We ran MACE-MPA-0 (machine-learned potential) on AuCu4Hf in F-43m and found that its formation energy from the elements is -0.26 eV/atom.
When H8PNF2 in F-43m is calculated with DFT-PBEsol, the formation energy from the elements is -0.70 eV/atom.
When ZnPS3 in R-3 is calculated with PBEsol+D3(BJ), the formation energy from the elements is -0.54 eV/atom.
When Ba6ZrSe5S3 in Fmm2 is calculated with DFT (LDA) (remark: doubtful: it includes the strain energy of another functional's geometry), the formation energy from the elements is -1.97 eV/atom.
We ran rev-vdW-DF2 on CuAs in P-3m1 (remark: doubtful: it includes the strain energy of another functional's geometry) and found that its formation energy from the elements is 0.15 eV/atom.
When GaY2Si2 in Immm is calculated with hybrid DFT (HSE06), the formation energy from the elements is -0.79 eV/atom.
We ran DFT (r2SCAN) on AgKCsF5 in Pmmm and found that its formation energy from the elements is -2.14 eV/atom.
When CuAu2Si in P4/mmm is calculated with rSCAN (remark: doubtful: it includes the strain energy of another functional's geometry), the formation energy from the elements is 0.15 eV/atom.
When CdPb3STe3 in R3m is calculated with PET-OMAD-S (machine-learned potential), the formation energy from the elements is -0.38 eV/atom.
We ran r2SCAN+SOC on BaCaAuAg in F-43m and found that its formation energy from the elements is -0.46 eV/atom.
We ran DFT (r2SCAN) on AgIrCo in I4mm and found that its formation energy from the elements is 0.27 eV/atom.
When K3Nb2BiO9 in P-3m1 is calculated with hybrid DFT (HSE06), the formation energy from the elements is -2.07 eV/atom.
When TlPF4 in C2 is calculated with SevenNet-l3i5 (machine-learned potential), the formation energy from the elements is -2.18 eV/atom.
We ran hybrid DFT (HSE06) on NbAuAl in I4mm (remark: doubtful: it includes the strain energy of another functional's geometry) and found that its formation energy from the elements is -0.34 eV/atom.
We ran DFT (r2SCAN) on Ti3NbSb2P2 in P3m1 and found that its formation energy from the elements is -0.94 eV/atom.
We ran DFT (LDA) on W4SeS3Te4 in Cm (remark: doubtful: it includes the strain energy of another functional's geometry) and found that its formation energy from the elements is -0.49 eV/atom.
When Sc3Sb2 in R-3m is calculated with r2SCAN+rVV10, the formation energy from the elements is -0.79 eV/atom.
When K2CN2 in C2/m is calculated with DFT-PBEsol, the formation energy from the elements is -0.53 eV/atom.
We ran MACE-MPA-0 (machine-learned potential) on Cr2VSiC4 in P3m1 and found that its formation energy from the elements is 0.20 eV/atom.
When ordered In0.4Al0.6Sb in R-3m is calculated with MACE-MPA-0 (machine-learned potential), the formation energy from the elements is 0.01 eV/atom.
We ran DFT (r2SCAN) on PtNiHf6 in Pm-3 and found that its formation energy from the elements is -0.28 eV/atom.
When Sn4PdCo in P4/mmm is calculated with hybrid DFT (HSE06), the formation energy from the elements is -0.17 eV/atom.
We ran SevenNet-0+D3(BJ) (machine-learned potential) on CsNa2SbO4 in I-42m and found that its formation energy from the elements is -1.68 eV/atom.
We ran rMS-RPBEl on Ta3Ru in Pm-3n and found that its formation energy from the elements is -0.28 eV/atom.
When CuTlSe2 in I-42d is calculated with DFT (r2SCAN), the formation energy from the elements is -0.30 eV/atom. Experiment gives it a formation enthalpy of -98 kJ/mol (at 298 K, by electromotive force measurements).
We ran DFT (LDA) on IrFeSi2 in P4/mmm (remark: doubtful: it includes the strain energy of another functional's geometry) and found that its formation energy from the elements is -0.46 eV/atom.
We ran BLYP on La2SrO2F4 in I4/mmm and found that its formation energy from the elements is -3.92 eV/atom.
We ran hybrid DFT (HSE06) on Rh2W in Cmcm (remark: doubtful: it includes the strain energy of another functional's geometry) and found that its formation energy from the elements is -0.28 eV/atom.
When GaAl2AsBi2 in P3m1 is calculated with DFT (r2SCAN), the formation energy from the elements is -0.12 eV/atom.
When LiBiTi2O6 in P4mm is calculated with r2SCAN+D3(BJ)-ATM, the formation energy from the elements is -2.67 eV/atom.
When InHgAt4 in I-4 is calculated with DFT (LDA), the formation energy from the elements is -0.37 eV/atom.
We ran PBEsol+D3(BJ) on Li4SO3H4 in Pm and found that its formation energy from the elements is -1.47 eV/atom.